Calculated properties

compound, symmetry, case, functional, remark, result, expt.
C4H6N2O4, P-1, at 1 GPa, rVV10, -, mean atomic volume 8.4 A^3/atom, "C4H6N2O4 (P-1) at ambient pressure: volume 9.08 Å³/atom (150 K, diffraction)"
Cr4Mg, "I4/m, tetragonal", -, HSEsol+SOC, -, D(E) averaged from about 0.2 eV below to about 0.2 eV above EF 0.447 states/eV per atom, -
Sr3Ga3Ge2TaO14, "P321, trigonal", (0001)-plane biaxial strain: +1%, HSE06, doubtful, directional harmonic mean hole mass ⟨1/mh*⟩⁻¹ 3.041 m_e, -
C2H4Sb4, P21/c, +1% biaxial strain in the (010) plane, optB88-vdW, -, D(E) averaged from about 0.4 eV below to about 0.4 eV above EF 0.151 states/eV per atom, -
In2Al4As3P3, P3m1, -, PBEsol, -, lowest zone-center optical phonon frequency (negative if imaginary) 35.28 cm⁻¹, -
BaCu3O4, "Cmmm, orthorhombic", +1.5% uniaxial strain parallel to [001], r2SCAN, -, uniaxial stress (tension positive) 0.970 GPa, -
Mo3Co3Ni2, Pmm2, -, PBEsol, -, lowest zone-center optical phonon frequency (negative if imaginary) 103.8 cm⁻¹, -
W7Co6, "R-3m, rhombohedral", (10-10)-plane biaxial strain: +2.4%, PBEsol, -, D(E) averaged from about 0.4 eV below to about 0.4 eV above EF 0.944 states/eV per atom; strain-induced change in total energy 22.68 meV per atom; mean biaxial stress (tension positive) 11.78 GPa, -
ZrSiC2, "P3m1, trigonal", -, PBEsol, -, electron effective mass 0.29 m_e, -
KAlHf2O6, Amm2, -, PET-OMat-S (machine-learned potential), without LO-TO splitting, top zone-centre optical mode 893 cm⁻¹, -
Ti2RuNiBi2, I-42d, +0.8% biaxial strain in the (001) plane, r2SCAN, -, electron effective mass 0.94 m_e, -
LaMnSiN, P4/nmm, -, PBEsol, -, mean atomic volume 15.2 A^3/atom, -
Cu3Sn, "P63/mmc, hexagonal", shear strain of +4.5% between the [0001] and [11-20] directions, r2SCAN, -, D(E) averaged from about 0.2 eV below to about 0.2 eV above EF 0.274 states/eV per atom; strain-induced change in total energy 6.037 meV per atom; shearing stress 2.887 GPa, -
In4Al3As4Sb3, "R3m, rhombohedral", -, PET-OMAD-S (machine-learned potential), -, shear modulus (VRH average) 24.71 GPa; VRH-averaged elastic modulus E 63.92 GPa; C11 88.01 GPa; C12 33.46 GPa; C13 30.77 GPa; C33 97.59 GPa, -
RhBO3, "R-3c, rhombohedral", -, PBEsol+DMFT, -, largest paramagnetic-state d-shell local moment at long times 0.000 μ_B; max. d-shell μ_inst 1.012 μ_B, -
MgNiSn2O6, "R3, rhombohedral", "collinear AFM, moments changing sign from one (0001) plane to the next", r2SCAN, -, net spin moment 0.00 μB per atom, -
Ru4PtGa5, "P4/mmm, tetragonal", -, HSE06, doubtful: it includes the strain energy of another functional's geometry, heat of formation -0.54 eV atom⁻¹, -
SiF4, Fdd2, -, vdW-DF2, -, mean atomic volume 15.3 A^3/atom, SiF4 (I-43m): volume 15.83 Å³/atom (diffraction)
Lu2SiSe, "R-3m, rhombohedral", -, HSE06, -, D(E) averaged from about 0.2 eV below to about 0.2 eV above EF 0.123 states/eV per atom; shear modulus (VRH average) 48.89 GPa; VRH-averaged elastic modulus E 118.7 GPa; C11 127.2 GPa; C12 36.28 GPa; C13 41.61 GPa, -
CsUAuS3, "Cmcm, orthorhombic", -, PET-OMat-S (machine-learned potential), -, mean atomic volume 28.2 A^3/atom, -
C6H2B2F2Se4, "P-1, triclinic", -, rev-vdW-DF2, -, electron effective mass 1.21 m_e, -
CoPt2Ni5, "Cmmm, orthorhombic", lattice fixed to that of CoFe2Ni5, PBEsol, -, calculated band gap 0.00 eV, -
MgHg5S3Te3, "P3m1, trigonal", -, MACE-MPA-0 (machine-learned potential), -, shear modulus (VRH average) 13.89 GPa; VRH-averaged elastic modulus E 37.28 GPa; C11 59.96 GPa; C12 33.24 GPa; C13 25.88 GPa; C33 64.03 GPa, -
Nd2CuO4, I4/mmm, at 6 GPa, PBEsol, -, net spin moment 0.80 μB per atom, -